Formula  Symmetry  Case  Functional  Remark  Maximum zone-center phonon frequency (no LO-TO splitting) [cm-1]  measured
MnNiO2  Cmmm, #65  -  r2SCAN  doubtful; without LO-TO splitting  515  -
AgAlSe2  P3m1, #156  -0.75% [1-100] uniaxial strain  PBE0  without LO-TO splitting  371  -
CaInSSe  R3m, #160  keeping the CaYSeS lattice  PBEsol  without LO-TO splitting  242  -
CSn7  Amm2, #38  -  PET-OMat-S (machine-learned potential)  without LO-TO splitting  463  -
AsNb  I41md, #109  under +1.8% shear between [100] and [001]  r2SCAN  without LO-TO splitting  268  unstrained AsNb (body-centred tetragonal, non-centrosymmetric (C4v), I41md): highest zone-centre phonon = 275 cm⁻¹ (single crystal, 300 K, Raman spectroscopy)
ordered Ga0.4Al0.6Sb  R3m, #160  pressure: 4 GPa  PBEsol  without LO-TO splitting  348  -
AlLa2Y  P4mm, #99  -  PBEsol  without LO-TO splitting  215  -
Ga2AlN2Sb  Cm  -  PET-OMAD-S (machine-learned potential)  without LO-TO splitting  698  -
AsBSi2  I-42d, #122  biaxially strained by +1% in the (100) plane, cell otherwise fixed  SOGGA  without LO-TO splitting  734  -
MgPb2S2Se  I4/mmm, #139  -  PET-MAD-S 1.6 (machine-learned potential)  without LO-TO splitting  272  -
hexagonal K3Sb  -  -  PBEsol  without LO-TO splitting  132  -
In4Sb3Se  Pmm2, #25  -  SevenNet-l3i5 (machine-learned potential)  without LO-TO splitting  127  -
InY5  P4/mmm, #123  -  PBEsol  without LO-TO splitting  149  -
GeSe  R-3m, #166  -  rVV10  without LO-TO splitting  240  GeSe (gamma, hexagonal layered, P63mc): highest zone-centre phonon = 269 cm⁻¹ (Raman spectroscopy)
LaCoAl5  P4/mmm  at 3 GPa  r2SCAN  without LO-TO splitting  395  -
AgAuLi6O2  P-6m2, #187  -  PBEsol  without LO-TO splitting  691  -
Ag3Al  Imm2  -  HSE06  without LO-TO splitting  233  -
Al5CoZr  P4/mmm, #123  -  MACE-MPA-0 (machine-learned potential)  without LO-TO splitting  383  -
CaMg3Se4  Cm  -  PBEsol  without LO-TO splitting  299  -
CdZn4O2Te3  R3m  -  r2SCAN  without LO-TO splitting  525  -
H5NBr2  Imm2  at 4 GPa  r²SCAN+D3(BJ)  without LO-TO splitting  3257  -
Sr3V2O6  I4/mmm  -  PET-OMat-S (machine-learned potential)  without LO-TO splitting  597  -
anatase-type ZrO2  I41/amd  at 8 GPa  PBEsol  without LO-TO splitting  655  ZrO2 (monoclinic, P21/c) at ambient pressure: highest zone-centre phonon = 757 cm⁻¹ (highest Raman-active mode, Raman spectroscopy)
HgSe2Sn  P63mc, #186  -  r²SCAN+rVV10  without LO-TO splitting  210  -